Calculated properties

At the r²SCAN level, AlSb (space group P4_2/mnm, #136) shows a density of 3.987 g/cm³, a mean NN distance of 2.660 Å, a lattice parameter a of 7.521 Å, a unit-cell parameter c of 4.381 Å and a mean Al-site bond distance (CN = 4) of 2.678 Å. Measurements on AlSb (F-43m) find a density of 4.26 g/cm³ (300 K). At the SevenNet-0 (machine-learned potential) level, LiAgBiAsO6 (space group R3, #146) shows a cell volume per atom of 13.6 A^3/atom. According to PET-MAD-S 1.6+D3(BJ) (machine-learned potential), O3-NaCoO2 (space group R-3m) (-2% biaxial strain in the (0001) plane) has a cell volume per atom of 8.9 A^3/atom. At the PBEsol level, CdScS2 (space group R-3m, #166) shows a compression modulus of 59 GPa. According to PBEsol, NbWRu6Si4 (space group I4/mmm) (at 4 GPa) has a minimum optical phonon frequency ω_min at the Γ point (imaginary modes negative) of 74.90 cm-1. According to r²SCAN, Mg2HgZnTe4 (space group P3m1, #156) (remark: doubtful) has a phonon thermal conductivity along the c-axis at 300 K of 1.350 W m⁻¹ K⁻¹. According to HSE06+D3(BJ), Zr4S2Se5Te (space group P3m1, #156) (remark: doubtful: it includes the strain energy of another functional's geometry) has an E_form of -1.54 eV/atom. At the PBEsol level, IrNiCu (space group P3m1) shows an elastic stiffness constant C12 of 182.8 GPa, an elastic stiffness constant C13 of 142.7 GPa, an elastic stiffness constant C33 of 393.4 GPa, an elastic stiffness constant C44 of 92.81 GPa, a max. atomic spin moment ms of 0.453 Bohr magnetons and a Hill-averaged Poisson ratio of 0.302. According to HSE06, WGeSi (space group P4/mmm, #123) has a calculated VBM–CBM gap of 0.00 eV. According to PBEsol, MgScHf (space group I4mm, #107) has an E_form of -0.01 eV/atom. According to PET-OMAD-S (machine-learned potential), C15 TaCr2 (-2% uniaxial deformation along [111]) has a cell volume per atom of 13.4 A^3/atom. When unstrained TaCr2 (P63/mmc) is measured, the volume is 14.11 Å³/atom (diffraction). According to r²SCAN, CaPdAuGa2 (space group I-4m2) has a cell volume per atom of 19.6 A^3/atom.